compound  symmetry  system  method  volume [Å³/atom]  experimental value
Sr₂Al₂SiO₇  P2₁, no. 4  -  r2SCAN meta-GGA  13.5  -
Pb₂MnTcO₆  Fm3̄m, no. 225  -  r²SCAN+rVV10  11.8  -
D019 WCo₃  -  -  GGA-PBE  11.6  volume = 11.69 Å³/atom (diffraction)
V₂Be₂CN₂  R3̄m, no. 166  -  r²SCAN+rVV10  7.8  -
Cr₂O₅  C2/m, no. 12  -  HSE06 hybrid DFT  15.1  -
β-tin Ge  I4₁/amd, no. 141  -  GGA-PBEsol  18.4  Ge (Fd-3m): volume = 22.63 Å³/atom (298 K, diffraction)
RbAg₃Se₂  C2/m, no. 12  -  r2SCAN meta-GGA  25.1  volume = 24.75 Å³/atom (diffraction)
Sr₂Mn₂BiAs₃  Pm, no. 6  -  r2SCAN meta-GGA  25.1  -
Al2CrSe4  I4/m  -  r2SCAN meta-GGA  25.2  -
Sc₃OsC₄  Immm, no. 71  -  GGA-PBE  11.6  volume = 11.51 Å³/atom (293 K, diffraction)
CoS  P-3m1  -  r²SCAN+rVV10  16.6  CoS (P63/mmc): volume = 12.66 Å³/atom (diffraction)
RbCrH₄  P4/mmm, no. 123  -  r2SCAN meta-GGA  12.6  -
Ti₆O₂S  P6₃/mmc, no. 194  spin-unpolarized  GGA-PBE  13.5  -
KCuFe₂Se₄  P2, no. 3  -  r2SCAN meta-GGA  26.8  -
CsKTa2Si4O14  Amm2  -  r2SCAN meta-GGA  14.6  -
U₃Pd₂Ga₉  Immm, no. 71  spin-unpolarized  r2SCAN meta-GGA  17.9  -
K2Ag2SiTe4  P2/c  -  r²SCAN+rVV10  31.2  -
full-Heusler Ru₂CrGe  -  -  r2SCAN meta-GGA  13.3  -
TiFe₂Ni  F4̄3m, no. 216  -  r2SCAN meta-GGA  12.4  -
K2CrCl4  P-1  -  r²SCAN+rVV10  28.3  -
RbPt₂RhS₆  P3̄1m, no. 162  -  r²SCAN+rVV10  25.2  -
LiO3  Fdd2  -  r2SCAN meta-GGA  10.4  LiO3 (Imm2): volume = 9.78 Å³/atom (diffraction)
β-V₂O₅  P2₁/m, no. 11  -  r²SCAN+rVV10  11.1  V2O5 (Pmmn): volume = 12.91 Å³/atom (diffraction)
CrRh  P4/mmm  -  r2SCAN meta-GGA  13.6  -
NO₃  Fmmm, no. 69  spin-unpolarized  r²SCAN+D4  15.4  -
KFeCl₃  Pnma, no. 62  -  r²SCAN+U  23.9  volume = 23.71 Å³/atom (diffraction)
La₃Al  Pm3̄m, no. 221  -  r2SCAN meta-GGA  31.0  -
Ba2PtH4  I4/mmm  -  r2SCAN meta-GGA  17.5  -
CsCd₂Se₃  C2/m, no. 12  spin-unpolarized  r²SCAN+rVV10  34.1  -
RaHfO₃  Pm3̄m, no. 221  -  r2SCAN meta-GGA  15.0  -
double perovskite Ba₂CaIrO₆  -  -  r2SCAN meta-GGA  14.7  volume = 14.63 Å³/atom (298 K, diffraction)
Ra₅SrO(O₂)₅  P4/mmm, no. 123  -  r²SCAN+rVV10  17.8  -